Compound; Symmetry; Case; Method; Remark; Result; lab value
Ba2Ag2O3; C2/m; -; PBEsol; -; bulk modulus 50 GPa; -
Pb2SnSTe2; P3m1; (0001) in-plane biaxial strain of +0.8%; PBEsol; -; volume 30.1 Å³ per atom; -
Sr2IrH5; I4mm; -; MS1; -; formation energy -0.63 eV per atom; -
ordered Hf0.5Ti0.5RuO4; Cmm2; constrained to the HfZr2TiO8 lattice; HLE17; -; density of states within about 0.4 eV of the Fermi level 0.535 states/eV per atom; -
ordered Ga0.25Al0.75Sb; P3m1; -; LDA; -; calculated smallest direct gap 0.525 eV; -
MoPdNi4; F-43m; -; PET-OMat-S (machine-learned potential); -; lowest optical phonon at the zone centre (negative if imaginary) 80.05 cm⁻¹; -
CdO; P63/m; -; r2SCAN; -; volume 19.7 Å³ per atom; CdO (Fm-3m): volume 12.94 Å³/atom (diffraction)
CuAg4In3; P-6m2; -; r2SCAN; -; volume 19.6 Å³ per atom; -
TlAlPAs; P-4m2; -; r2SCAN; without LO-TO splitting; highest zone-center phonon frequency 396 cm⁻¹; -
Li3VTe4; P-43m; -; r2SCAN; without LO-TO splitting; highest zone-center phonon frequency 372 cm⁻¹; -
Sr2CaPbTe4; P2/m; uniaxial [001] strain of +1.5%; HSE06; -; calculated band gap 2.76 eV; -
Sr6Te3S2Se; C2; -; PET-OMAD-S (machine-learned potential); -; formation energy -1.91 eV per atom; -
AuIn4AlTe8; P-42m; constrained to the AgIn4AlTe8 lattice; optB88-vdW; -; calculated band gap 0.15 eV; -
InGaTe3; Cmc21; uniaxial strain ∥ [100]: +4.5%, transverse dimensions constant; HSE06+D3(BJ); -; "calculated smallest direct gap 1.064 eV; energy relative to the unstrained cell 13.82 meV/atom; uniaxial stress, positive in tension 3.044 GPa"; -
ordered Cs1.5Na1.5H2F; Amm2; -; r2SCAN; doubtful: the cell and its end members may not have kept one structure; energy of mixing from Cs3H2F and Na3H2F in the I4/mmm structure 139.3 meV/atom; -
NbRhCu4; F-43m; -; PBEsol; without LO-TO splitting; highest zone-center phonon frequency 396 cm⁻¹; -